First-principles data

Compound; Symmetry; System; Method; Result; measured
elpasolite Cs2KCrF6; -; -; PBEsol; "lattice constant a 8.942 Å; density 4.375 g/cm³; mean distance to the nearest neighbour 2.234 Å; mean distance from Cs to its 12 nearest neighbours 3.177 Å"; a = 9.004 Å (diffraction)
Mo4SeTe7; P3m1, #156; Sb incorporated on the Te sublattice (site 3 of 7), 1 of 21 replaced; r2SCAN+rVV10; "lattice constant a 3.521 Å; lattice constant c 27.76 Å; mean distance from the doped site to its 3 nearest neighbours 2.729 Å; change in volume per atom -1.019 %"; -
Ga5N2PAs2; Cm, #8; Si incorporated on the Ga sublattice (site 1 of 5), Si doping level: 10%; PBE; "lattice constant a 18.99 Å; lattice constant b 3.731 Å; lattice constant c 5.177 Å; mean distance from the doped site to its nearest neighbour 1.779 Å; change in volume per atom -0.297 %"; -
ZrTiSi2; Pmn2_1, #31; -; PBE; "lattice constant a 3.728 Å; lattice constant b 6.767 Å; lattice constant c 5.183 Å; density 4.960 g/cm³; mean distance to the nearest neighbour 2.545 Å; shortest distance between two atoms 2.443 Å"; -